First-principles data

BaPbZr$_{2}$O$_{6}$ in P4/mmm was studied in LAK (remark: doubtful), where its hole mass (harmonic mean over directions) equals 1.618 m_e.
TiSi$_{2}$O$_{6}$ in C222 was studied in RPBE, where its volume equals 16.2 Å³ per atom.
ZrTaSiGe in Pmmm (at 8 GPa) was studied in PET-MAD-S 1.6 (machine-learned potential), where its volume equals 16.5 Å³ per atom.
Within DFT (PBE), MnGeS$_{3}$ in R3 (remark: not the ground state) is found to have a density of 4.183 g/cm³, a mean distance to the nearest neighbour of 2.354 Å, a lattice constant a of 6.142 Å, a lattice constant c of 16.31 Å and a mean distance from the S site to its 4 nearest neighbours of 2.447 Å.
Within WC, Mn$_{2}$CoPd in P4/mmm is found to have a net magnetic moment of 2.26 μB per atom.
W6RhPt in P4/mmm (-2% biaxial strain in the (001) plane) was studied in DFT (r2SCAN), where its volume equals 15.4 Å³ per atom.
Within DFT (PBEsol), TiVO$_{4}$ in P$\bar{4}$2$_{1}$m (biaxially strained by +1.5% in the (001) plane) is found to have a density of states within about 0.4 eV of the Fermi level of 0.399 states/eV per atom, a spin polarisation near the Fermi level of 79.45 %, a largest spin moment on one atom of 0.917 μB, an energy relative to the unstrained cell of 5.029 meV/atom and a mean in-plane stress, positive in tension of 5.613 GPa.
Within PBE+D3(BJ), W2Mo2S7Se in Pm (-1.5% biaxial strain in the (001) plane, other dimensions held) is found to have a hole mass (harmonic mean over directions) of 0.765 m_e, an energy relative to the unstrained cell of 7.802 meV/atom and a mean in-plane stress, positive in tension of -4.618 GPa.
Within PBE+rVV10L, dimanganese arsenide in P4/nmm (non-spin-polarized) is found to have a density of states within about 0.2 eV of the Fermi level of 1.138 states/eV per atom.
Within LAK, In$_{2}$Ga$_{4}$P$_{3}$As$_{3}$ in P3m1 is found to have a mean electron effective mass of 0.20 electron masses.
AgBiF$_{4}$ in R$\bar{3}$m was studied in PET-MAD-S 1.6+D3(BJ) (machine-learned potential), where its bulk modulus equals 72 GPa.
TiNiGe$_{2}$Si$_{2}$ in C2 was studied in DFT (PBE) (remark: doubtful: it includes the strain energy of another functional's geometry), where its formation energy equals -0.09 eV per atom.
Ga$_{2}$Pb in P$\bar{3}$m1 was studied in DFT-LDA, where its density of states within about 0.2 eV of the Fermi level equals 0.379 states/eV per atom and its mean Fermi velocity equals 13.42 10⁵ m/s.
K$_{2}$PbSnO$_{3}$ in C2 (biaxially strained by +1% in the (001) plane) was studied in PBE+D3(BJ), where its volume equals 21.7 Å³ per atom.
A two-dimensional (2D) nanosheet of FePTe$_{3}$ (in-plane uniaxial ε = +2%, ⊥ shortest lattice translation) was studied in DFT-LDA, where its mean distance to the nearest neighbour equals 2.438 Å, its height between the outermost atoms equals 2.934 Å, its shortest distance from P to its first shell of neighbours equals 2.148 Å, its longest distance from P to its first shell of neighbours equals 2.148 Å and its transverse strain in the plane equals -0.681 %.
CuAu-ordered Ga$_{2}$AsP (biaxially strained by +1% in the (001) plane) was studied in SevenNet-l3i5 (machine-learned potential), where its volume equals 22.3 Å³ per atom.
Within DFT (PBE), HfTiSi$_{2}$ in P2$_{1}$/m is found to have a shortest distance from Ti to its first shell of neighbours of 2.604 Å and a longest distance from Ti to its first shell of neighbours of 2.842 Å.
HfZrVS$_{6}$ in P3m1 was studied in DFT-LDA, where its computed band gap equals 0.00 eV.
Within PET-OMat-S (machine-learned potential), CrCoAs in P4/nmm (biaxially strained by +3% in the (001) plane) is found to have an energy relative to the unstrained cell of 8.923 meV/atom and a mean in-plane stress, positive in tension of 4.366 GPa.
Within PET-OMat-S (machine-learned potential), HfZrTaN$_{3}$ in P3m1 is found to have a formation energy of -1.53 eV per atom.
Within DFT (PBE), Sn$_{2}$GeSiO$_{8}$ in Pmmm is found to have a lowest optical phonon at the zone centre (negative if imaginary) of -72.13 cm⁻¹.
LaNaO$_{2}$ in R$\bar{3}$m was studied in DFT (PBEsol), where its lowest optical phonon at the zone centre (negative if imaginary) equals -53.32 cm⁻¹.
Within EAM (force field), CoAl$_{2}$ in P$\bar{3}$m1 (remark: doubtful: it relaxed to a cell whose proportions differ from the given one's by over 8%) is found to have a lowest optical phonon at the zone centre (negative if imaginary) of 124.6 cm⁻¹.
Within PET-OMat-S (machine-learned potential), HfTi$_{2}$NiSi$_{4}$ in Pm ((100) in-plane biaxial strain of +1.5%, no out-of-plane cell relaxation) is found to have an energy relative to the unstrained cell of 5.673 meV/atom and a mean in-plane stress, positive in tension of 3.792 GPa.
Hg$_{2}$SnF$_{6}$ in P$\bar{3}$1m was studied in DFT (PBE) (remark: doubtful), where its lowest optical phonon at the zone centre (negative if imaginary) equals -82.25 cm⁻¹.
TaTi$_{3}$Si$_{2}$Ge$_{2}$ in Pmmm was studied in PET-MAD-S 1.6 (machine-learned potential), where its formation energy equals -0.40 eV per atom.
sodium selenite in P321 ((0001) in-plane biaxial strain of +2.25%, no out-of-plane cell relaxation) was studied in DFT (PBEsol), where its hole mass (harmonic mean over directions) equals 6.668 m_e, its energy relative to the unstrained cell equals 4.250 meV/atom and its mean in-plane stress, positive in tension equals 2.289 GPa.
Within DFT (PBEsol), rhombohedral perovskite potassium niobate is found to have a volume of 12.8 Å³ per atom. As measured, KNbO3 (P4mm) has a volume of 12.98 Å³/atom (diffraction).
Within DFT (PBEsol), hcp zinc is found to have a density of 7.645 g/cm³, a mean distance to the nearest neighbour of 2.608 Å, a lattice constant a of 2.608 Å, a lattice constant c of 4.822 Å and a mean distance from the Zn site to its 12 nearest neighbours of 2.725 Å. Experimentally, it has a density of 7.14 g/cm³ (hcp, 293 K) and a = 2.7, c = 5 Å (hexagonal).
Ga$_{3}$Al$_{2}$P$_{5}$ in Imm2 was studied in HSE06@PBE, where its computed smallest direct gap equals 2.405 eV.
LuAgTa$_{4}$O$_{12}$ in P$\bar{1}$ was studied in DFT (PBE) (remark: doubtful: it includes the strain energy of another functional's geometry), where its formation energy equals -2.74 eV per atom.
Within DFT (PBE), Ba2CrMnO6 in P-3m1 (+2% biaxial strain in the (0001) plane, other dimensions held) is found to have a density of states within about 0.2 eV of the Fermi level of 0.466 states/eV per atom, a spin polarisation near the Fermi level of 78.52 %, a largest spin moment on one atom of 2.252 μB, an energy relative to the unstrained cell of 6.346 meV/atom and a mean in-plane stress, positive in tension of 3.705 GPa.